Calculated properties

compound  space group  system  experiment  method  remark  result
BAs  P63/mmc, no. 194  (0001)-plane biaxial strain: -1%  unstrained BAs (F-43m): volume 13.63 Å³/atom (diffraction)  LDA  -  cell volume per atom 17.1 Å³/atom
Mo3CrN4  C2/m, no. 12  under uniaxial strain of +1.5% in the [0001] direction  -  PBEsol  -  net magnetic moment μ 0.00 μ_B/atom
In3GaSe2S2  P3m1, no. 156  -  -  PBE+D3(BJ)  -  electron band mass 0.11 m₀
Nb3CrC2N2  Cm  -  -  LAK  -  theoretical Eg 0.00 eV
NbWV2O8  P2/m, no. 10  -  -  PBE  -  electronic density of states near the Fermi level (within about 0.4 eV) 0.498 states/eV per atom; degree of spin polarisation around EF 69.38 %; largest single-site spin moment (m_max) 1.644 μB
RuIrPtNi  Pmmm  -  -  revPBE  -  theoretical Eg 0.00 eV
CdCu3O4  Pm, no. 6  (001)-plane biaxial strain: +1.2%  -  r²SCAN  -  electronic DOS g(EF) 0.571 states/eV per atom
Sc2AlN3  P-3m1, no. 164  -  -  HSEsol  -  theoretical direct gap Eg,dir 2.984 eV
Cd2HgF6  C2/m  -  -  LDA  -  ΔEf -2.28 eV/atom
Ba2TiTaO6  P4/mmm  -  -  WC  -  electronic density of states near the Fermi level (within about 0.2 eV) 0.215 states/eV per atom
GaAlAs2  P3m1, no. 156  (0001)-plane biaxial strain: -2.4%  -  PET-OMat-S (machine-learned potential)  -  cell volume per atom 22.8 Å³/atom
rhombohedral BiFeO3  R3c, no. 161  under uniaxial strain of -2% in the [0001] direction  -  MACE-MPA-0 (machine-learned potential)  -  E(ε) − E(0) 1.960 meV/atom; applied uniaxial stress (σ > 0 for tension) -2.469 GPa
Ca3NCl3  Pm-3m  -  -  HSE06@PBE  -  theoretical Eg 2.77 eV
TaNbO4  P21/c, no. 14  (010)-plane biaxial strain: -1%  -  MACE-MPA-0 (machine-learned potential)  -  E(ε) − E(0) 1.673 meV/atom; half-trace of the in-plane stress tensor (compression negative) -2.231 GPa
double perovskite LiBa2ReO6  -  -  -  r²SCAN  -  bulk modulus B0 94 GPa
MnPS3  -  freestanding sheet, strained +0.75% along both in-plane axes  -  PBE  -  mean NN distance 2.170 angstrom; geometric thickness (center to center of the outermost atoms) 3.232 angstrom; shortest center-to-vertex distance in the S coordination polyhedron 2.056 angstrom; first-shell S bond distance (max.) 2.056 angstrom
α-NiS  P63/mmc  -  -  LDA  -  electronic density of states near the Fermi level (within about 0.2 eV) 0.619 states/eV per atom; average vF 3.696 10⁵ m/s
HgZnTe2  P3m1, no. 156  -  -  HSE03  doubtful: differences from other cells or methods may come from unequal k-meshes, smearings or other settings  theoretical direct gap Eg,dir 0.668 eV
Ru2PtNi  P3m1  -  -  LDA  -  electronic density of states near the Fermi level (within about 0.2 eV) 1.363 states/eV per atom; average vF 3.029 10⁵ m/s
A-La2O3  -  under uniaxial strain of +3% in the [11-20] direction  -  PBEsol  -  mean transverse normal strain -1.152 %
EuCaGe  Pnma, no. 62  -  -  PBE+U  -  net magnetic moment μ 0.00 μ_B/atom
westerveldite (FeAs)  -  (010)-plane biaxial strain: -1.2%  -  LDA  -  net magnetic moment μ 0.00 μ_B/atom
Be4TiV  F-43m, no. 216  -  -  PBEsol  -  net magnetic moment μ 0.37 μ_B/atom
PtLiGe2  Pnnm, no. 58  -  -  PBEsol  -  cell volume per atom 15.7 Å³/atom
TaPV2O10  P4, no. 75  -  -  PBEsol  -  ΔEf -2.30 eV/atom
SiGe  C2/m, no. 12  (100)-plane biaxial strain: -1.5%  Si0.5Ge0.5 (alloy, amorphous): optical gap 1.43 eV (film, hydrogenated a-Si,Ge:H, about 50 at.% Ge, magnetron sputtered, Tauc plot)  PBE0@PBE  -  theoretical Eg 1.50 eV
HfWN2  Cm, no. 8  -  -  AM05  -  ΔEf -0.92 eV/atom
alpha-Si3N4  -  -  -  PBEsol  doubtful  directionally averaged hole effective mass (harmonic mean) 1.372 m₀
Ti4Mo4C5  Cm, no. 8  (010)-plane biaxial strain: +1%  -  PBE  -  cell volume per atom 12.3 Å³/atom
Hf2Ti2CrC5  R-3m  +1% biaxial strain in the (0001) plane  -  PBEsol  -  unit-cell parameter a 3.132 angstrom; c 37.38 angstrom; crystal density 8.860 g/cm^3; mean NN distance 2.173 angstrom; shortest center-to-vertex distance in the C coordination polyhedron 2.100 angstrom; first-shell C bond distance (max.) 2.262 angstrom
zinc-blende AlAs  F-43m  -3% biaxial strain in the (001) plane  -  PBE  -  E(ε) − E(0) 15.13 meV/atom; half-trace of the in-plane stress tensor (compression negative) -3.524 GPa
Ni2In3  P-3m1  at 6 GPa  -  PBEsol  -  electronic density of states near the Fermi level (within about 0.2 eV) 0.310 states/eV per atom; direction-averaged Drude plasma frequency 5.371 eV; ωp (basal plane) 5.742 eV; Drude ħω_p (c-axis component) 4.539 eV; ρ × λ (directional average) 13.50 10⁻¹⁶ Ω m²; product of resistivity and electron mean free path in the ab plane 12.05 10⁻¹⁶ Ω m²